{"formula": "Ca5Pt2Al", "sg": "I4/mcm", "xc": "r2SCAN", "volume per atom [Å^3/atom]": 25.7}
{"formula": "Cd2CoFeO6", "sg": "P2_1/c", "xc": "r2SCAN+U", "volume per atom [Å^3/atom]": 10.5}
{"formula": "Sc2Be3Ga", "sg": "R-3m", "xc": "r2SCAN", "volume per atom [Å^3/atom]": 13.9}
{"formula": "FePO4", "sg": "C222_1", "xc": "r2SCAN+U", "volume per atom [Å^3/atom]": 15.4, "observed": "FePO4 (P3121): volume = 13.94 Å³/atom (diffraction)"}